[HSE06] Cs2Ag2TiS4 (space group P42/mcm): computed band gap = 2.38 eV [expt.: optical gap = 2.44 eV (at an unstated temperature, from optical measurements)]
[HSE06] fergusonite LuNbO4 (space group C2/c): volume = 11.9 Å³ per atom
[r²SCAN] monoclinic NbMg₂N₃ (space group C2/c): density = 4.88 g/cm³, energy above competing phases = 17 meV/atom, cohesive energy = 5.26 eV/atom
[r2SCAN+rVV10] hexagonal Cd₂Na (space group P6/mmm): volume = 23.1 Å³ per atom
[r2SCAN with the coupling to phonons] orthorhombic Cu₄Sc₃Si₄ (space group Immm): Sommerfeld coefficient γ in r2SCAN, with any correction for spin-orbit coupling = 5.77 mJ/(mol K²)
[Boltzmann equation in r2SCAN] trigonal ZnMg₂As₂ (space group P3m1): share of the lattice thermal conductivity that is tunnelling between modes at 300 K by the Boltzmann equation in r2SCAN = 11.94 %, ratio of the best direction's lattice thermal conductivity to the worst's at 300 K by the Boltzmann equation in r2SCAN = 1.72, lattice thermal conductivity in its worst direction at 300 K by the Boltzmann equation in r2SCAN = 1.20 W/(m K), mean width of the phonons, as a share of their frequency, at 300 K by the Boltzmann equation in r2SCAN = 4.11 %, mean lattice thermal conductivity at 300 K by the Boltzmann equation in r2SCAN = 1.78 W/(m K), mean lattice thermal conductivity in r2SCAN at 300 K in grains of 20 nm = 1.14 W/(m K)
[r2SCAN+rVV10] monoclinic Rb₂GeSe₃ (space group C2/m): density = 3.95 g/cm³, energy above competing phases = -26 meV/atom, cohesive energy = 3.32 eV/atom
[r²SCAN] orthorhombic Au₂SiO₃(021) surface (space group Cmcm) (remark: may be polar): surface energy = 0.54 J/m²
[r2SCAN+rVV10] monoclinic Pd₅Te (space group C2/m): net moment = 0.00 μB per atom
[HSE06] melilite-type Be₂Y₂GeO₇: computed band gap = 6.44 eV
[r²SCAN] tetragonal TiCa₂O₄ (space group P4₁22): bulk modulus = 120 GPa
[r2SCAN, without spin-orbit coupling, over all directions] monoclinic AlRbS₃ (space group Cc): mean electron mass = 2.29 electron masses
[r2SCAN+U] monoclinic V₃Y₂O₉ (space group P2₁): net moment = 0.21 μB per atom
[r2SCAN0] Ca2MgO3 (space group P-3m1): volume = 12.1 Å³ per atom
[HSE06] BaSrLuBiO6 (space group Pc): energy of formation = -2.45 eV per atom
[r2SCAN+U] orthorhombic CoGdCsO₃ (space group Cmcm) (remark: the magnetic order is undecided): net moment = 0.67 μB per atom